Calculated properties

formula	space group	system	theory	remark	result	expt.
Nb<sub>6</sub>WRh	Pm-3	neutral V<sub>W</sub> center, 32-atom simulation cell	MS-PBEl	-	density of states within about 0.4 eV of the Fermi energy 1.026 states/eV per atom	-
Sc<sub>3</sub>Co<sub>8</sub>Sn	P3m1	Zn<sub>Co</sub> center (site 1 of 4), 1 out of 24	r2SCAN	-	ΔE<sub>sub</sub> -0.07 eV	-
Ag<sub>7</sub>Cu<sub>3</sub>	P4/mmm	(101) facet, 8.4 Å thin film	SOGGA	doubtful: it includes the strain energy of another functional's geometry	surface energy σ 1.45 J m-2	-
ordered ScTe<sub>0.5</sub>Se<sub>0.5</sub>	R-3m	-	r2SCAN	-	formation enthalpy -1.57 eV atom⁻¹	-
ScCuSeS	Cm	-	r²SCAN+D3(BJ)-ATM	-	one-third of the trace of the high-frequency dielectric tensor 10.00; orientationally averaged refractive index in the long-wavelength limit 3.163	-
pilsenite (Bi<sub>4</sub>Te<sub>3</sub>)	R-3m	Sn<sub>Bi</sub> center (6-fold site), 1 out of 16	r²SCAN+rVV10	-	ΔE<sub>sub</sub> -0.11 eV	-
Pt<sub>5</sub>B<sub>2</sub>	C2/c	(110) facet, 9.0 Å thin film	r²SCAN+SOC	doubtful: it includes the strain energy of another functional's geometry	surface energy σ 1.69 J m-2	-
KRbSb2S4	C2, monoclinic	Ge at the Sb position (site 2 of 2), substituted fraction x = 1/8	r²SCAN+rVV10	-	total spin magnetic moment of the cell 1 μ_B; max. atomic spin moment m<sub>s</sub> 0.196 μ_B	-
NaSrAs	F-43m	(110) facet, 12.6 Å thin film	HISS+SOC	-	ionisation energy 3.98 eV	-
Zr3ZnIn2	P4/mmm	(110) surface, 4.4 Å film	PBEsol	-	density of states within about 0.2 eV of the Fermi energy 1.841 states/eV per atom	-
MgGaAlO<sub>4</sub>	Cm	neutral Mg<sub>Ga</sub> center, 28-atom simulation cell	BEEF-vdW	-	total spin magnetic moment of the cell 0.999 μ_B; max. atomic spin moment m<sub>s</sub> 0.218 μ_B	-
CrNiP	Pnma	-	optPBE-vdW	not the ground state	magnetic moment 0.42 Bohr magnetons per atom	net moment 0.272 μB/atom (with 9.7% by weight of a second CrNiP phase, at 4.2 K, from an Arrott plot of magnetisation, on a polycrystal)
RbCdIrCl<sub>6</sub>	P312	neutral F<sub>i</sub> center, 27-atom simulation cell	N12	-	total spin magnetic moment of the cell 1 μ_B; max. atomic spin moment m<sub>s</sub> 0.260 μ_B	-
Ag<sub>2</sub>NiAu	Cmmm	-	PBEsol	-	theoretical bandgap energy 0.00 eV	-
IrLi2I3Br3	P1	-	rVV10	-	volume 28.3 Å³/atom	-
ordered Ba<sub>0.5</sub>Ca<sub>0.5</sub>Au<sub>5</sub>	Pmmm	neutral V<sub>Au</sub> center (site 2 of 5), relative to the pure elements, supercell of 24 atoms	LDA	doubtful: it includes the strain energy of another functional's geometry	ΔE<sub>f</sub> 1.13 eV	-
ScZrTi2P2	I4mm	(100) surface, 5.5 Å film	N12	doubtful: it includes the strain energy of another functional's geometry	surface energy σ 2.13 J m-2	-
Cr<sub>4</sub>BiSe<sub>8</sub>	R-3m	-	r2SCAN	-	density of states within about 0.4 eV of the Fermi energy 0.352 states/eV per atom; spin polarization near E<sub>F</sub> 74.80 %; max. atomic spin moment m<sub>s</sub> 3.139 μ_B	-
WRu<sub>3</sub>Ge<sub>4</sub>	R3	neutral V<sub>W</sub> center, 32-atom simulation cell	r2SCAN	-	avg. 1NN radial relaxation around the defect (+ outward, − inward) -0.080 Å; maximum host-atom displacement 0.241 Å	-
Mn2Ga2Sn	P-3m1	(0001) surface, 14.9 Å film	PBEsol	-	average nearest-neighbor distance ⟨d<sub>NN</sub>⟩ 2.511 Å; film thickness (nucleus to nucleus) 13.65 Å; shortest interatomic contact 2.450 Å	-
Mg<sub>2</sub>Pd	I4/mcm	-	r2SCAN	-	volume 18.8 Å³/atom	-
In<sub>5</sub>Al<sub>2</sub>As<sub>7</sub>	I-4m2	neutral As<sub>In</sub> center (site 1 of 3), relative to the pure elements, supercell of 28 atoms	PBEsol	-	ΔE<sub>f</sub> 1.63 eV	-
CaZrCu<sub>2</sub>	P4/mmm	-	r2SCAN	-	cell parameter a 3.377 Å; lattice parameter c 6.879 Å	-
Ba2CaYTe4	P2/m	Zr substituting for Y, 1 in 4	PBEsol	-	ΔE<sub>sub</sub> 2.00 eV	-
MnP-type palladium monogermanide	-	-	PBEsol+DMFT	-	theoretical bandgap energy 0.00 eV	-
Nb<sub>4</sub>AlSnC<sub>2</sub>	P-6m2	B<sub>C</sub> center, 1 out of 8	BEEF-vdW	-	ΔE<sub>sub</sub> 0.16 eV	-
Sr<sub>6</sub>Sn<sub>2</sub>O	P2<sub>1</sub>/c	neutral V<sub>Sn</sub> center, relative to the pure elements, supercell of 36 atoms	TM	doubtful: it includes the strain energy of another functional's geometry	ΔE<sub>f</sub> 3.39 eV	-
Ca<sub>2</sub>ScMoO<sub>6</sub>	C2/m	Ta<sub>Mo</sub> center, 1 out of 4	r²SCAN+D3(BJ)	-	density of states within about 0.4 eV of the Fermi energy 0.145 states/eV per atom; spin polarization near E<sub>F</sub> 89.42 %; total spin magnetic moment of the cell 3 μ_B; max. atomic spin moment m<sub>s</sub> 0.623 μ_B	-
CaRhGeSi<sub>2</sub>	I4mm	-	HSE06	-	density of states within about 0.2 eV of the Fermi energy 0.327 states/eV per atom	-
Ag<sub>2</sub>B<sub>2</sub>SSe<sub>3</sub>	C2	-	HSE06	-	volume 18.2 Å³/atom	-
RuIr<sub>8</sub>	-	thin film exposing the (110) face, thickness ≈ 12 Å, indexed as {100} in the underlying cubic cell, Ni substituted for the outermost Ir	HISS	-	E<sub>vac</sub> − E<sub>F</sub> 4.71 eV	-
SrPtZn	Pnma	(010) facet, 4.4 Å thin film	HSE06	doubtful: it includes the strain energy of another functional's geometry	surface energy σ 0.66 J m-2	-